Computed values

Calculations on Pd3Pb in Pm-3m with GGA-PBE yield a formation enthalpy of -0.28 eV/atom. When Pd3Pb (Pm-3m) is measured, the formation enthalpy is -118 kJ/mol (give or take 0.032, by direct synthesis calorimetry). Calculations on monoclinic Na$_{2}$In$_{2}$SiS$_{6}$ in Cc with revTPSS yield a formation enthalpy of -0.89 eV/atom. With GGA-PBEsol, we obtain for filled skutterudite CeOs$_{4}$P$_{12}$ a formation enthalpy of -0.71 eV/atom. Calculations on skutterudite CoAs3 in Im-3 with r2SCAN+D3 yield a formation enthalpy of -0.32 eV/atom. With MACE-MPA-0 (a learned potential that was trained on PBE), at its own relaxed structure and not DFT's, we obtain for pyrite-type NiSe2 in Pa-3 a formation enthalpy of -0.24 eV/atom. In the lab, NiSe2 (Pa-3) shows a formation enthalpy of -0.3762 eV/atom (298 K, quoted from Gmelin's Handbook of Inorganic Chemistry). With r²SCAN, we obtain for monoclinic NaBa$_{2}$Cu$_{3}$S$_{5}$ in C2/m a formation enthalpy of -1.20 eV/atom. Calculations on rock salt lithium chloride in Fm$\bar{3}$m with PBE+D3 yield a formation enthalpy of -1.99 eV/atom. As measured, it has a formation enthalpy of -408 kJ/mol (cubic). Calculations on hexagonal perovskite Ba$_{5}$Ta$_{4}$O$_{15}$ with vdW-DF-cx yield a formation enthalpy of -3.19 eV/atom. Calculations on cubic USi$_{3}$ (uranium trisilicide) in Pm$\bar{3}$m with RPBE yield a formation enthalpy of -0.36 eV/atom. When USi3 (Pm-3m) is measured, the formation enthalpy is -31.6 kcal/mol (298 K). With AM05, we obtain for cubic CeAl$_{2}$ (cerium dialuminide) in Fd$\bar{3}$m a formation enthalpy of -0.43 eV/atom. Experimentally, it has a formation enthalpy of -150 kJ/mol, or -0.5182 eV/atom (powder, 300 K, direct isoperibol calorimetry). With GGA-PBEsol, we obtain for alpha-iron sesquioxide a formation enthalpy of -1.31 eV/atom. In experiments on Fe2O3 (R-3c), the formation enthalpy is -196.5 kcal/mol (hematite, 298 K). Calculations on pyrite-type platinum diantimonide with r²SCAN yield a formation enthalpy of -0.53 eV/atom. In experiments on PtSb2 (Pa-3), the formation enthalpy is -161 kJ/mol, or -0.556 eV per atom (at 298 K, by direct synthesis calorimetry). With GGA-PBEsol, we obtain for CsYCdSe3 in Cmcm a formation enthalpy of -1.38 eV/atom. With HSE, we obtain for monoclinic Ba$_{3}$V$_{4}$O$_{13}$ in C2/c a formation enthalpy of -2.83 eV/atom. With AM05, we obtain for C15 HfZn$_{2}$ a formation enthalpy of -0.24 eV/atom. Calculations on β-sulfate of potash with optB86b-vdW yield a formation enthalpy of -2.01 eV/atom. In experiments on it, the formation enthalpy is -1437.8 kJ/mol (arcanite, 298 K). Calculations on rhombohedral Na$_{2}$SrGeS$_{4}$ in R3c with HSEsol yield a formation enthalpy of -1.32 eV/atom. With revTPSS, we obtain for antifluorite Be2B in Fm-3m a formation enthalpy of 0.06 eV/atom. In the lab, it shows a formation enthalpy of -16.7 kcal/mol (298 K). With GGA-PBE, we obtain for rhombohedral Bi$_{2}$MnTe$_{4}$ (manganese bismuth telluride) in R$\bar{3}$m a formation enthalpy of -0.18 eV/atom. Calculations on cubic MnV$_{2}$O$_{4}$ with PBE+D3 (remark: D3 may have made this false) yield a formation enthalpy of -2.06 eV/atom. With GGA-PBEsol, we obtain for hexagonal Ce$_{3}$Ga$_{3}$Ge$_{2}$O$_{10}$S$_{3}$ in P$\bar{6}$2c a formation enthalpy of -2.11 eV/atom. Calculations on KTP-type thallium titanyl phosphate with BLYP yield a formation enthalpy of -2.42 eV/atom. Calculations on orthorhombic caesium lead bromide with B3LYP yield a formation enthalpy of -1.50 eV/atom. Calculations on tetragonal NaInTe$_{2}$ in I4/mcm with B3LYP yield a formation enthalpy of -0.73 eV/atom. With RPBE, we obtain for LiZnPO4 in Cc a formation enthalpy of -2.02 eV/atom. Calculations on hafnium indium carbide MAX phase in P6$_{3}$/mmc with rev-vdW-DF2 yield a formation enthalpy of -0.75 eV/atom. With HSE06+D3, we obtain for zinc-blende HgSe in F-43m a formation enthalpy of -0.28 eV/atom. In the lab, HgSe (F-43m) shows a formation enthalpy of -59 kJ/mol, or -0.306 eV/atom (cubic). Calculations on C15 ZrFe$_{2}$ in Fd$\bar{3}$m with r2SCANh yield a formation enthalpy of -0.15 eV/atom. Experimentally, it has a formation enthalpy of -75 kJ/mol. With r2SCAN+U, corrected for spin-orbit coupling, we obtain for trirutile cobalt(II) antimonate a formation enthalpy of -1.63 eV/atom. With rev-vdW-DF2, we obtain for monoclinic LaVO$_{4}$ (lanthanum orthovanadate) in P2$_{1}$/c a formation enthalpy of -3.19 eV/atom. With MACE-MPA-0 (a learned potential that was trained on PBE), at its own relaxed structure and not DFT's, we obtain for cubic titanium(IV) bromide a formation enthalpy of -1.23 eV/atom. In experiments on it, the formation enthalpy is -155 kcal/mol (298 K). With r²SCAN, we obtain for alpha-germanium(II) selenide a formation enthalpy of -0.20 eV/atom. In experiments on GeSe (Pnma), the formation enthalpy is -50.3 kJ/mol, or -0.261 eV/atom (298.15 K, fluorine combustion calorimetry).